MoWO6 in P4mm, -3% biaxial strain in the (001) plane; DFT (r2SCAN) (remark: doubtful: two programs disagree under PBEsol); lattice parameter c: 4.208 angstrom; shortest bond length from Mo to its first coordination sphere: 1.697 angstrom; perpendicular strain ε⊥ along the (001) normal: 4.858 %
Ba2IKO6 in R-3, No. 148, +1.6% strain applied along the [11-20] axis; hybrid DFT (HSE06) (remark: doubtful: the cells may differ in a second way, such as a distortion that only some of them made, so their differences needn't come from the stated change); lattice parameter c: 14.67 angstrom; shortest bond length from Ba to its first coordination sphere: 2.715 angstrom; distance from Ba to its farthest first-shell neighbor: 3.445 angstrom; ⟨ε⊥⟩: -0.498 %
Mg3Nb6O11 in P-3m1, No. 164, -0.75% equibiaxial strain in (10-10); hybrid DFT (HSE06); lattice parameter c: 7.385 angstrom; calculated density: 5.783 g/cm^3; ⟨dNN⟩: 2.028 angstrom; shortest bond length from Mg to its first coordination sphere: 1.960 angstrom; distance from Mg to its farthest first-shell neighbor: 2.075 angstrom; perpendicular strain ε⊥ along the (10-10) normal: 0.569 %; vs experimental value: unstrained Mg3Nb6O11 (P-3m1): a = 6.042, c = 7.466 Å (single crystal, single-crystal X-ray diffraction)
La2O2Y in I4/mmm, No. 139, +3.6% strain applied along the [100] axis; DFT (r2SCAN); lattice parameter c: 17.77 angstrom; calculated density: 4.415 g/cm^3; ⟨dNN⟩: 2.687 angstrom; shortest bond length from Y to its first coordination sphere: 4.022 angstrom; distance from Y to its farthest first-shell neighbor: 4.359 angstrom; ⟨ε⊥⟩: -0.875 %
C6H9FO4 in P212121, No. 19; r2SCAN+D3(BJ) (remark: doubtful: two programs disagree under rVV10); lattice parameter c: 11.53 angstrom; vs experimental value: a = 7.357, b = 8.286, c = 11.789 Å (150 K, diffraction, on the paper's own axes)
Al3Nb2Ni in P63/mmc, No. 194, +2.4% equibiaxial strain in (10-10); DFT (r2SCAN); lattice parameter c: 7.974 angstrom; calculated density: 5.896 g/cm^3; ⟨dNN⟩: 2.617 angstrom; shortest bond length from Ni to its first coordination sphere: 2.475 angstrom; distance from Ni to its farthest first-shell neighbor: 2.499 angstrom; perpendicular strain ε⊥ along the (10-10) normal: -1.215 %
BFe5Ge2 in I4/mcm, No. 140, +3% equibiaxial strain in (100); DFT (PBEsol); lattice parameter c: 4.604 angstrom; calculated density: 8.013 g/cm^3; ⟨dNN⟩: 2.227 angstrom; shortest bond length from Fe to its first coordination sphere: 2.160 angstrom; distance from Fe to its farthest first-shell neighbor: 2.387 angstrom; perpendicular strain ε⊥ along the (100) normal: -2.187 %
TiAl3-type Pd3In in I4/mmm, -1.5% uniaxial strain along [100]; DFT (r2SCAN); lattice parameter c: 7.626 angstrom; calculated density: 11.25 g/cm^3; ⟨dNN⟩: 2.785 angstrom; shortest bond length from Pd to its first coordination sphere: 2.783 angstrom; distance from Pd to its farthest first-shell neighbor: 2.899 angstrom; ⟨ε⊥⟩: 0.611 %; vs experimental value: unstrained Pd3In (I4/mmm): a = 4.1, c = 7.476 Å
L10 AuCu in P4/mmm, No. 123, -1.5% equibiaxial strain in (100); DFT (r2SCAN); lattice parameter c: 3.504 angstrom; calculated density: 14.97 g/cm^3; ⟨dNN⟩: 2.682 angstrom; shortest bond length from Au to its first coordination sphere: 2.682 angstrom; distance from Au to its farthest first-shell neighbor: 2.929 angstrom; perpendicular strain ε⊥ along the (100) normal: 2.475 %; vs experimental value: unstrained AuCu (tetra-auricupride, P4/mmm): density = 15.03 g/cm³; unstrained AuCu (P4/mmm): a = 2.8, c = 3.67 Å (diffraction)
V5CrFe4 in P4/mmm; DFT (PBEsol) (remark: doubtful: the run may have ended in a false, metastable or unconverged electronic or spin state); lattice parameter c: 14.18 angstrom
PbB2SnO6 in R-3; DFT (r2SCAN) (remark: doubtful: two programs disagree under PBEsol); lattice parameter c: 16.90 angstrom; Sn-site bond length averaged over the 6 nearest neighbours: 2.057 angstrom
NbSe2 in P63/mmc, No. 194, -3% strain applied along the [1-100] axis; r2SCAN+D3(BJ); lattice parameter c: 25.07 angstrom; calculated density: 6.518 g/cm^3; ⟨dNN⟩: 2.576 angstrom; shortest bond length from Nb to its first coordination sphere: 2.573 angstrom; distance from Nb to its farthest first-shell neighbor: 2.597 angstrom; ⟨ε⊥⟩: 0.694 %; vs experimental value: unstrained NbSe2 (2H, P63/mmc): density = 6.3 g/cm³; unstrained NbSe2 (4H, P63/mmc): a = 3.44, c = 25.24 Å (phase reported at Nb excess x 0.05-0.17)
MnPd in P4/mmm, +2% biaxial strain in the (001) plane; DFT (PBEsol) (remark: not the ground state; doubtful); lattice parameter c: 3.282 angstrom; vs experimental value: unstrained MnPd (P4/mmm): a = 2.877, c = 3.585 Å (diffraction)
Au6CrIn in P4/mmm, No. 123, AFM, alternating (100) planes; DFT (r2SCAN); lattice parameter c: 8.314 angstrom; calculated density: 15.73 g/cm^3; ⟨dNN⟩: 2.876 angstrom
Zn3Ga2Se6 in R3, +2% biaxial strain in the (10-10) plane; DFT (r2SCAN); lattice parameter c: 19.74 angstrom; calculated density: 4.968 g/cm^3; ⟨dNN⟩: 2.419 angstrom; shortest bond length from Ga to its first coordination sphere: 2.426 angstrom; distance from Ga to its farthest first-shell neighbor: 2.471 angstrom; perpendicular strain ε⊥ along the (10-10) normal: -1.241 %
SZn in P3m1, No. 156, +2% equibiaxial strain in (10-10); DFT (r2SCAN); lattice parameter c: 31.74 angstrom; calculated density: 4.042 g/cm^3; ⟨dNN⟩: 2.340 angstrom; shortest bond length from S to its first coordination sphere: 2.339 angstrom; distance from S to its farthest first-shell neighbor: 2.365 angstrom; perpendicular strain ε⊥ along the (10-10) normal: -1.590 %; vs experimental value: unstrained SZn (phase not stated): density = 4.09 g/cm³ (300 K)